Calculated properties

We ran RPBE on Bi1 Br1 Mn2 (P3m1) (on the lattice of Mn2BiCl) and found that its maximum atom-resolved spin moment is 4.228 Bohr magnetons.
We ran AM05 on orthorhombic chromium vanadate (Cmcm) (remark: not the ground state) and found that its maximum atom-resolved spin moment is 2.297 Bohr magnetons. As measured, CrVO4 (Cmcm) has an ordered moment of 2.1 μB (powder, for Cr, 4.2 K, low-resolution neutron diffraction).
When Co1 Cs6 Fe1 O5 (Cm) is calculated with PBE+U, the maximum atom-resolved spin moment is 3.650 Bohr magnetons.
When ordered Ta0.75Nb0.25VO5 (Pm) is calculated with r2SCAN meta-GGA, the maximum atom-resolved spin moment is 0.000 Bohr magnetons.